DFT results

When ordered Hf0.5Zr0.5N (space group P4/mmm) is calculated with GGA-PBE (remark: without LO-TO splitting), the maximum zone-center phonon frequency (no LO-TO splitting) is 513 1/cm. We ran GGA-PBEsol on antiperovskite La3InN (-2% biaxial strain in the (001) plane) (remark: without LO-TO splitting) and found that its maximum zone-center phonon frequency (no LO-TO splitting) is 349 1/cm. We ran PET-OMat-S+D3(BJ) (machine-learned potential) on B1 BaTe (remark: without LO-TO splitting) and found that its maximum zone-center phonon frequency (no LO-TO splitting) is 95 1/cm. When a freestanding sheet of PtTe2 is calculated with revPBE (remark: without LO-TO splitting), the maximum zone-center phonon frequency (no LO-TO splitting) is 172 1/cm. When LaFeAl2O6 (space group I-42m) is calculated with GGA-PBEsol (remark: not the ground state; without LO-TO splitting), the maximum zone-center phonon frequency (no LO-TO splitting) is 771 1/cm. When La2O3 (space group P-3m1) is calculated with GGA-PBE (remark: without LO-TO splitting), the maximum zone-center phonon frequency (no LO-TO splitting) is 426 1/cm. Measurements on La2O3 (P-3m1) find a highest zone-centre phonon of 408 cm⁻¹ (single crystal, Raman spectroscopy). When AgAl (space group Pmmn) (+2.4% biaxial strain in the (010) plane) is calculated with GGA-PBE (remark: without LO-TO splitting), the maximum zone-center phonon frequency (no LO-TO splitting) is 266 1/cm. When w-BN (space group P6_3mc) (+1% uniaxial strain along [0001]) is calculated with GGA-PBEsol (remark: without LO-TO splitting), the maximum zone-center phonon frequency (no LO-TO splitting) is 1109 1/cm. When unstrained BN (hexagonal, AA' stacking, P63/mmc) is measured, the highest zone-centre phonon is 1366 cm⁻¹ (Raman spectroscopy).